First-principles data

## chalcopyrite ZnSiP2 in I-42d, +0.5% biaxial strain in the (001) plane
DD-RSH-CAM results
calculated energy band gap: 1.9 eV
measured: ZnSiP2 (chalcopyrite, I-42d): band gap 2.1 eV (earlier experiments on single crystals)

## cubic SrSnBr6 in Fm-3m, No. 225
DFT (PBEsol) results
VRH Poisson's ratio: 0.371

## orthorhombic KZrF5 in Immm, No. 71
DFT (r2SCAN) results
cell parameter a: 4.188 angstrom
unit-cell edge length b: 7.417 angstrom
unit cell dimension c: 9.118 angstrom
density: 2.642 g/cm^3
mean nearest-neighbour (NN) spacing: 2.084 angstrom
shortest Zr–neighbor distance in the first coordination shell: 1.972 angstrom

## tetragonal MgBe2ZnS4 in P-42m, No. 111
DFT (PBEsol) results
average volume per atom: 17 A^3/atom

## hexagonal Li10N3Br in P-6m2, No. 187
hybrid DFT (HSE06) results
calculated energy band gap: 2.5 eV

## monoclinic La2Al2SeS3 in Pm, No. 6
vdW-DF-C09 results
remark: doubtful: it includes the strain energy of another functional's geometry
energy of mixing ΔE_mix (reference states: LaAlSe2 and LaAlS2, both in space group P21/m): 12.98 meV/atom

## In3GaAlN5 in R3m, -3% biaxial strain in the (10-10) plane
DFT (r2SCAN) results
lowest optical phonon frequency at Γ (imaginary shown as negative): 51.44 cm-1

## cubic TiTaWAl in F-43m, No. 216
SCAN+rVV10 results
average volume per atom: 16 A^3/atom